Q: What does PBE give for Bi substituting for Sn (site 1 of 2) in MgCdSn2O6 (R3) (1 in 8)?
A: The calculated widest gap near the Fermi level is 0.739 eV and the calculated gap between filled and empty levels is 0.000 eV.

Q: What does r²SCANh give for orthorhombic HfSnO4 (No. 65) (under +3% of biaxial strain in the (001) plane ({001} on the underlying tetragonal axes))?
A: The calculated widest gap near the Fermi level is 3.589 eV and the calculated gap between filled and empty levels is 3.589 eV.

Task: estimate the HSE06 result for a neutral molybdenum antisite on the tellurium site (next to 3 W) in trigonal ordered W0.5Mo0.5SeTe (No. 156) (24-atom cell).
Answer: calculated widest gap near the Fermi level 0.448 eV, calculated gap between filled and empty levels 0.448 eV, net spin moment of the cell 2 μB and largest spin moment on one atom 1.669 μB

Q: What does PBEsol give for Cd substituting for Sc (site 1 of 3) in Sc5GaN6 (C2/m) (1 in 10)?
A: The calculated widest gap near the Fermi level is 0.890 eV and the calculated gap between filled and empty levels is 0.000 eV.

Q: What does HSE06 give for niobium substituting for tin in orthorhombic Sr3Sn2O7 (No. 63) (1 in 4)?
A: The calculated widest gap near the Fermi level is 3.366 eV, the calculated gap between filled and empty levels is 0.312 eV, the net spin moment of the cell is 0.992 μB and the largest spin moment on one atom is 0.752 μB.

Task: estimate the HSE03 result for Cd substituting for Sc in zinc-blende ScN (F-43m) (1 in 16).
Answer: calculated widest gap near the Fermi level 3.028 eV, calculated gap between filled and empty levels 0.000 eV, net spin moment of the cell 1 μB and largest spin moment on one atom 0.166 μB
Experiment gives undoped ScN (Fm-3m) a band gap of 0.9 eV.

Q: What does PBE give for rhombohedral BiAgSeTe (No. 160)?
A: The calculated widest gap near the Fermi level is 0.262 eV and the calculated gap between filled and empty levels is 0.262 eV.

Q: What does RPBE give for P substituting for Se (site 2 of 2) in HfSSe (R3m) (1 in 8)?
A: The calculated widest gap near the Fermi level is 0.204 eV and the calculated gap between filled and empty levels is 0.000 eV.

Task: estimate the vdW-DF-C09 result for trigonal ordered W0.5Mo0.5S0.5Se1.5 (No. 156).
Answer: calculated widest gap near the Fermi level 0.723 eV and calculated gap between filled and empty levels 0.723 eV

Q: What does PBEsol give for a neutral oxygen vacancy (site 1 of 2) in tetragonal BaZrO3 (No. 140) (30-atom cell)?
A: The calculated widest gap near the Fermi level is 2.188 eV and the calculated gap between filled and empty levels is 0.000 eV.
In the lab, undoped BaZrO3 (perovskite, Pm-3m) shows a band gap of 5.0 eV (powder, optical spectroscopy).

Q: What does HSE06 give for GeSi2N4 (Imma)?
A: The calculated widest gap near the Fermi level is 3.257 eV and the calculated gap between filled and empty levels is 3.257 eV.

Task: estimate the HSEsol result for Ti substituting for Sn in SnS2 (I41/amd) (1 in 8).
Answer: calculated widest gap near the Fermi level 1.431 eV and calculated gap between filled and empty levels 1.431 eV
Experimentally, undoped SnS2 (P-3m1) has a band gap of 2.28 eV (single crystal, XPS and inverse photoemission).